First-principles data

DFT (r2SCAN) gives tetragonal ZnPd4Sr2Si3 in P-4m2, tetragonal a plasma frequency of 4.7 eV, an rms Fermi velocity of 0.57 ×10⁶ m/s, a logarithmic average phonon frequency ω_log of 10 meV, a coupling-weighted RMS phonon energy of 17 meV, a λ⟨ω²⟩ of 190 meV² and a phonon energy at which the cumulative electron-phonon coupling λ(ω) reaches half its total of 9.3 meV.
PBEsol with spin–orbit coupling predicts that cubic IrRhTa6 in Pm-3, cubic has a plasma frequency of 3.5 eV, an rms Fermi velocity of 0.44 ×10⁶ m/s, a Fermi-level density of states g(EF) summed over spin of 0.41 per eV per atom, a λep of 0.28, a transport electron-phonon coupling constant of 0.29 and a phonon energy at which the cumulative transport electron-phonon coupling reaches half its total of 15 meV.
DFT (r2SCAN) gives tetragonal Ta5Se2 in I4/mmm, tetragonal a plasma frequency of 3.6 eV, an rms Fermi velocity of 0.37 ×10⁶ m/s, a Fermi-level density of states g(EF) summed over spin of 0.69 per eV per atom, a λep of 0.87, a transport electron-phonon coupling constant of 0.73 and a phonon energy at which the cumulative transport electron-phonon coupling reaches half its total of 13 meV.
PBEsol with spin–orbit coupling gives tetragonal Zn2IrNi in P4/mmm, tetragonal a plasma frequency of 5.1 eV, an rms Fermi velocity of 0.64 ×10⁶ m/s, a logarithmic average phonon frequency ω_log of 12 meV, a coupling-weighted RMS phonon energy of 16 meV, a λ⟨ω²⟩ of 31 meV² and a phonon energy at which the cumulative electron-phonon coupling λ(ω) reaches half its total of 12 meV.
PBEsol with spin–orbit coupling gives cubic InPtLi2 in F-43m, cubic a plasma frequency of 6.9 eV, an rms Fermi velocity of 0.88 ×10⁶ m/s, a Fermi-level density of states g(EF) summed over spin of 0.36 per eV per atom, a λep of 0.39, a transport electron-phonon coupling constant of 0.39 and a phonon energy at which the cumulative transport electron-phonon coupling reaches half its total of 7.6 meV.
DFT (r2SCAN) predicts that monoclinic Zr4C3 in C2/m, monoclinic has a plasma frequency of 3.3 eV, an rms Fermi velocity of 0.44 ×10⁶ m/s, a Fermi-level density of states g(EF) summed over spin of 0.31 per eV per atom, a λep of 0.32, a transport electron-phonon coupling constant of 0.34 and a phonon energy at which the cumulative transport electron-phonon coupling reaches half its total of 30 meV.
DFT (r2SCAN) gives Rh3Zn2Sn in P-3m1 an a-axis plasma energy of 4.9 eV and a plasma frequency ωp along c of 4.0 eV.
DFT (r2SCAN) predicts that BaPtSi3 in I4mm has a plasma frequency of 4.7 eV, an rms Fermi velocity of 0.71 ×10⁶ m/s, a logarithmic average phonon frequency ω_log of 21 meV, a coupling-weighted RMS phonon energy of 26 meV, a λ⟨ω²⟩ of 350 meV² and a phonon energy at which the cumulative electron-phonon coupling λ(ω) reaches half its total of 24 meV.
DFT-PBEsol gives Ti2S in Pnnm an a-axis plasma energy of 1.9 eV, a b-axis plasma energy of 2.0 eV and a plasma frequency ωp along c of 2.6 eV.
PBEsol with spin–orbit coupling predicts that W in Pm-3n has a plasma frequency of 3.3 eV, an rms Fermi velocity of 0.45 ×10⁶ m/s, a logarithmic average phonon frequency ω_log of 18 meV, a coupling-weighted RMS phonon energy of 19 meV, a λ⟨ω²⟩ of 100 meV² and a phonon energy at which the cumulative electron-phonon coupling λ(ω) reaches half its total of 17 meV. In the lab, W (Im-3m) shows a plasma energy of 6.41 eV (Drude fit by eye to infrared optical constants).
PBEsol with spin–orbit coupling gives orthorhombic Rh2Sb in Pnma, orthorhombic an a-axis plasma energy of 2.1 eV, a b-axis plasma energy of 2.3 eV and a plasma frequency ωp along c of 2.9 eV.
DFT-PBEsol predicts that orthorhombic Ni8Ge2B3 in Pmmn, orthorhombic has a plasma frequency of 2.8 eV, an rms Fermi velocity of 0.35 ×10⁶ m/s, a logarithmic average phonon frequency ω_log of 21 meV, a coupling-weighted RMS phonon energy of 32 meV, a λ⟨ω²⟩ of 160 meV² and a phonon energy at which the cumulative electron-phonon coupling λ(ω) reaches half its total of 20 meV.
DFT (r2SCAN) predicts that hexagonal Al6Ga2Co in P-62m, hexagonal has an a-axis plasma energy of 4.9 eV and a plasma frequency ωp along c of 8.8 eV.
DFT (r2SCAN) gives Ti2AlN in P63/mmc a plasma frequency of 3.9 eV, an rms Fermi velocity of 0.41 ×10⁶ m/s, a logarithmic average phonon frequency ω_log of 36 meV, a coupling-weighted RMS phonon energy of 42 meV, a λ⟨ω²⟩ of 500 meV² and a phonon energy at which the cumulative electron-phonon coupling λ(ω) reaches half its total of 35 meV.
DFT (r2SCAN) predicts that tetragonal Rh2ThB2C in I4/mmm, tetragonal has an a-axis plasma energy of 4.2 eV and a plasma frequency ωp along c of 4.8 eV.
PBEsol with spin–orbit coupling gives orthorhombic ZnPdIrCa2 in Imm2, orthorhombic a plasma frequency of 4.0 eV, an rms Fermi velocity of 0.56 ×10⁶ m/s, a logarithmic average phonon frequency ω_log of 12 meV, a coupling-weighted RMS phonon energy of 15 meV, a λ⟨ω²⟩ of 48 meV² and a phonon energy at which the cumulative electron-phonon coupling λ(ω) reaches half its total of 12 meV.
DFT (r2SCAN) predicts that Mg6Al7 in R-3m has an a-axis plasma energy of 7.1 eV and a plasma frequency ωp along c of 5.3 eV.
DFT (r2SCAN) gives tetragonal TlPt5Si in P4/mmm, tetragonal a plasma frequency of 4.6 eV, an rms Fermi velocity of 0.54 ×10⁶ m/s, a Fermi-level density of states g(EF) summed over spin of 0.45 per eV per atom, a λep of 0.34, a transport electron-phonon coupling constant of 0.35 and a phonon energy at which the cumulative transport electron-phonon coupling reaches half its total of 8.9 meV.
DFT (r2SCAN) predicts that tetragonal CuZrSiAs in P4/nmm, tetragonal has a plasma frequency of 3.3 eV, an rms Fermi velocity of 0.68 ×10⁶ m/s, a logarithmic average phonon frequency ω_log of 26 meV, a coupling-weighted RMS phonon energy of 29 meV, a λ⟨ω²⟩ of 150 meV² and a phonon energy at which the cumulative electron-phonon coupling λ(ω) reaches half its total of 29 meV.
DFT (r2SCAN) gives orthorhombic Nb3SiC in Cmcm, orthorhombic a plasma frequency of 3.6 eV, an rms Fermi velocity of 0.41 ×10⁶ m/s, a Fermi-level density of states g(EF) summed over spin of 0.44 per eV per atom, a λep of 0.46, a transport electron-phonon coupling constant of 0.50 and a phonon energy at which the cumulative transport electron-phonon coupling reaches half its total of 23 meV.
DFT (r2SCAN) predicts that tetragonal scandium monogermanide (ScGe) in I41/amd, tetragonal has a plasma frequency of 3.0 eV, an rms Fermi velocity of 0.29 ×10⁶ m/s, a Fermi-level density of states g(EF) summed over spin of 0.76 per eV per atom, a λep of 0.42, a transport electron-phonon coupling constant of 0.46 and a phonon energy at which the cumulative transport electron-phonon coupling reaches half its total of 21 meV.
DFT (r2SCAN) gives orthorhombic FeTaP in Pnma, orthorhombic a plasma frequency of 1.9 eV, an rms Fermi velocity of 0.27 ×10⁶ m/s, a Fermi-level density of states g(EF) summed over spin of 0.23 per eV per atom, a λep of 0.15, a transport electron-phonon coupling constant of 0.16 and a phonon energy at which the cumulative transport electron-phonon coupling reaches half its total of 27 meV.
DFT (r2SCAN) gives orthorhombic Al11Zr4Ge in Pmmm, orthorhombic an a-axis plasma energy of 4.8 eV, a b-axis plasma energy of 4.7 eV and a plasma frequency ωp along c of 3.2 eV.
DFT (r2SCAN) predicts that orthorhombic RuTh in Cmcm, orthorhombic has an a-axis plasma energy of 4.8 eV, a b-axis plasma energy of 2.6 eV and a plasma frequency ωp along c of 4.9 eV.
PBEsol with spin–orbit coupling gives ScZnSn in P63/mmc an a-axis plasma energy of 2.6 eV and a plasma frequency ωp along c of 2.6 eV.
PBEsol with spin–orbit coupling predicts that cubic tungsten mononitride (WN) in Pm-3m, cubic has a plasma frequency of 5.5 eV, an rms Fermi velocity of 0.64 ×10⁶ m/s, a Fermi-level density of states g(EF) summed over spin of 0.32 per eV per atom, a λep of 0.53, a transport electron-phonon coupling constant of 0.55 and a phonon energy at which the cumulative transport electron-phonon coupling reaches half its total of 18 meV.
PBEsol with spin–orbit coupling predicts that tetragonal Bi3Sr7O2 in I4/mmm, tetragonal has an a-axis plasma energy of 2.2 eV and a plasma frequency ωp along c of 1.4 eV.
DFT (r2SCAN) gives orthorhombic GaInAg2Sr in Imm2, orthorhombic a plasma frequency of 5.2 eV, an rms Fermi velocity of 0.81 ×10⁶ m/s, a Fermi-level density of states g(EF) summed over spin of 0.37 per eV per atom, a λep of 0.41, a transport electron-phonon coupling constant of 0.41 and a phonon energy at which the cumulative transport electron-phonon coupling reaches half its total of 7.8 meV.
DFT (r2SCAN) gives tetragonal CoTbSi3 in I4mm, tetragonal an a-axis plasma energy of 4.3 eV and a plasma frequency ωp along c of 3.5 eV.
DFT (r2SCAN) predicts that ZrAl3-type InPd3 in I4/mmm, tetragonal has an a-axis plasma energy of 3.3 eV and a plasma frequency ωp along c of 3.1 eV.
DFT (r2SCAN) gives ScCuGe in P-62m an a-axis plasma energy of 1.5 eV and a plasma frequency ωp along c of 2.4 eV.
DFT (r2SCAN) gives Sr3Mg3In8 in Immm an a-axis plasma energy of 3.7 eV, a b-axis plasma energy of 2.9 eV and a plasma frequency ωp along c of 4.2 eV.